Calculated properties

| Formula | Space group | System | lab value | Method | Remark | Highest Γ-point phonon frequency [1/cm] |
|---|---|---|---|---|---|---|
| Mg2Cd4TeSSe4 | C2/m, #12 | biaxially strained by -1.5% in the (001) plane | - | DFT-PBEsol | without LO-TO splitting | 246 |
| Mg2GaSi | Amm2, #38 | -1.5% uniaxial deformation along [100] | - | DFT-PBEsol | without LO-TO splitting | 338 |
| Lu2PbI2 | R-3m, #166 | biaxially strained by -1.5% in the (0001) plane | - | r2SCAN+D3(BJ) | without LO-TO splitting | 146 |
| Ta2MnRu | Fm-3m, #225 | - | - | PET-OMat-S (machine-learned potential) | without LO-TO splitting | 218 |
| TiIr7 | Fm-3m | - | - | hybrid DFT (HSE06) | without LO-TO splitting | 219 |
| YAg2Si2 | I4/mmm, #139 | - | - | PET-OMat-S (machine-learned potential) | without LO-TO splitting | 462 |
| CrSi2-type niobium digermanide | - | - | - | DFT (r2SCAN) | without LO-TO splitting | 261 |
| K2GaH5 | P4/mmm | on the lattice of K2AlH5 | - | DFT (r2SCAN) | without LO-TO splitting | 1461 |
| Ca3Sb2S4Te2 | R-3m, #166 | - | - | r2SCAN+rVV10 | without LO-TO splitting | 317 |
| MgPd5Te | P4/mmm, #123 | - | - | PET-OMat-S (machine-learned potential) | without LO-TO splitting | 248 |
| V6PtGa | Pm-3, #200 | - | - | PET-OMat-S (machine-learned potential) | without LO-TO splitting | 299 |
| IrGaGe | F-43m, #216 | - | - | vdW-DF3-opt2 | without LO-TO splitting | 173 |
| Ba2SrW2O9 | R-3m | +3.38% shear strain between [1-100] and [0001] | - | DFT (r2SCAN) | without LO-TO splitting | 886 |
| sodium gallate | R-3m, #166 | biaxially strained by +2% in the (0001) plane | - | DFT-PBEsol | without LO-TO splitting | 533 |
| InB4P3As2 | R3m, #160 | pressure: 6 GPa | - | DFT-PBEsol | without LO-TO splitting | 791 |
| CdHg2Zn3Te6 | P3m1, #156 | - | - | DFT (r2SCAN) | without LO-TO splitting | 189 |
| Ti3Mo2 | R-3m | - | - | HISS | without LO-TO splitting | 278 |
| Ca3MgPSbI2 | Pm, #6 | keeping the Ca3MgPAsI2 lattice | - | DFT (r2SCAN) | without LO-TO splitting | 312 |
| SnTiGe2Te2 | P4mm | +2.4% uniaxial strain along [001] | - | DFT (LDA) | without LO-TO splitting | 211 |
| IrCu | R-3m, #166 | - | - | DFT-PBEsol | without LO-TO splitting | 265 |
| rock-salt NaBr | Fm-3m | +2.25% shear strain between [110] and [001] | NaBr (Fm-3m): highest zone-centre phonon = 135 cm⁻¹ (film, far-infrared transmission) | DFT (r2SCAN) | without LO-TO splitting | 140 |
| Mg2NiZn | Fm-3m, #225 | - | - | DFT-PBEsol | without LO-TO splitting | 287 |
| tellurium dioxide | C2, #5 | biaxially strained by -1.5% in the (100) plane | unstrained TeO2 (alpha-TeO2 tetragonal, P41212): highest zone-centre phonon = 784 cm⁻¹ (single crystal, polarized Raman) | DFT (r2SCAN) | without LO-TO splitting | 790 |
| Rb2ZnGeSe4 | I-42m | -3% biaxial strain in the (100) plane | - | DFT (r2SCAN) | without LO-TO splitting | 289 |